Benchmark for LaSbS2Br2 (P21/c)

Volume. Calculations give 30.62 Å³/atom with PBE, 31.68 Å³/atom with vdW-DF2, 30.58 Å³/atom with LAK, 26.06 Å³/atom with LDA, 27.67 Å³/atom with vdW-DF3-opt2, 27.27 Å³/atom with PBEsol, 28.77 Å³/atom with AM05, 27.93 Å³/atom with rev-vdW-DF2, 30.59 Å³/atom with PBE0, 30.44 Å³/atom with HSE06, 29.2 Å³/atom with SCAN, 29.75 Å³/atom with r2SCAN0, 29.59 Å³/atom with r2SCAN and 27.86 Å³/atom with HSEsol. In the lab it is 28.48 Å³/atom (diffraction).